Computed values

formula  space group  system  functional  remark  result  experiment
C₇BrF₄N  Pna2₁  at 1 GPa  HSE06+D3  -  unit-cell parameter a 14.26 Å; unit-cell parameter b 8.138 Å; unit cell dimension c 6.037 Å; crystal density 2.409 g/cm^3; average nearest-neighbor distance 1.351 Å; minimum distance from Br to its nearest neighbors 1.852 Å  C7BrF4N (Pna21): a = 14.674, b = 8.28, c = 6.137 Å (180 K, diffraction, on the paper's own axes)
Ca₂AlGaN₂  P4mm  -  r²SCAN  doubtful  mean density of states in a window of roughly ±0.4 eV centred on EF 0.159 states/eV per atom  -